Simulation summary

Al4PAs3 (P3m1, no. 156) / BEEF-vdW (remark: without LO-TO splitting) / ω_max(Γ) 425 1/cm
Te (R-3), at 0.5 GPa / HSE06 (remark: without LO-TO splitting) / ω_max(Γ) 154 1/cm [expt.: Te (trigonal, P3121) at ambient pressure: highest zone-centre phonon 140 cm⁻¹ (300 K, Raman scattering)]